Simulation summary

With DFT-HSE06, we obtain for Sc<sub>In</sub> (site 2 of 3) in ordered In<sub>0.5</sub>Ga<sub>0.5</sub>N (Pm, monoclinic) (substitution level 1/6) a calculated largest energy gap near the Fermi level of 1.664 eV and a calculated HOMO-LUMO energy gap ΔE<sub>HL</sub> of 1.664 eV. When In0.5Ga0.5N (alloy, wurtzite, P63mc) is measured, the band gap is 1.75 eV (film, 295 K, optical absorption).